Simulation summary

ScFeGe (space group P-62m), biaxial ε_∥ = -0.5%, (10-10) plane by PET-OMat-S (machine-learned potential) => volume 15.9 Å³ per atom
alpha-CsPbI3 (space group Pm-3m) by RPBE => volume 56.4 Å³ per atom [experiment: CsPbI3 (Pnma): volume = 44.39 Å³/atom (293 K, diffraction)]
monoclinic indium digermanate, at 6 GPa by DFT-PBEsol => volume 12.5 Å³ per atom [experiment: In2Ge2O7 (C2/m) at ambient pressure: volume = 12.73 Å³/atom (300 K, diffraction)]
Ca2P (space group R-3m) by PBE+D3 => volume 33.9 Å³ per atom
ordered Si0.5Ge0.5 (space group P-6m2), biaxial ε_∥ = -1.5%, (10-10) plane by AM05 => volume 20.8 Å³ per atom
TiTaRu2 (space group P4/mmm), biaxial ε_∥ = -1%, (110) plane by DFT-PBEsol => volume 14.7 Å³ per atom
CuAlTi2O6 (space group P4/mmm) by DFT-PBE => volume 11.1 Å³ per atom
ordered MgTe0.25Se0.75 (space group R3m) by revTPSS => volume 28.3 Å³ per atom
CSi3 (space group P3m1) by DFT (LDA) => volume 14.1 Å³ per atom
Pb7S5Te2 (space group C2/m), -1.5% uniaxial strain along [010] by DFT-PBEsol => volume 27.6 Å³ per atom
HfTiN2 (space group P4/mmm), at 10 GPa by PET-OMAD-S (machine-learned potential) => volume 10.1 Å³ per atom
CuZn5O6 (space group P3m1) by SevenNet-0 (machine-learned potential) => volume 12.3 Å³ per atom
AgAuCuBi (space group P3m1) by DFT-PBEsol => volume 19.2 Å³ per atom
CrMnO4 (space group Cmmm), +2.4% uniaxial strain along [001] by DFT-PBE => volume 9.6 Å³ per atom [experiment: unstrained CrMnO4 (Cmcm): volume = 12.84 Å³/atom (298 K, diffraction)]
Zr4Co2In5 (space group P2/m) by DFT-PBEsol => volume 19.6 Å³ per atom
WNbCo6 (space group P4/mmm) by PET-MAD-S 1.6 (machine-learned potential) => volume 11.5 Å³ per atom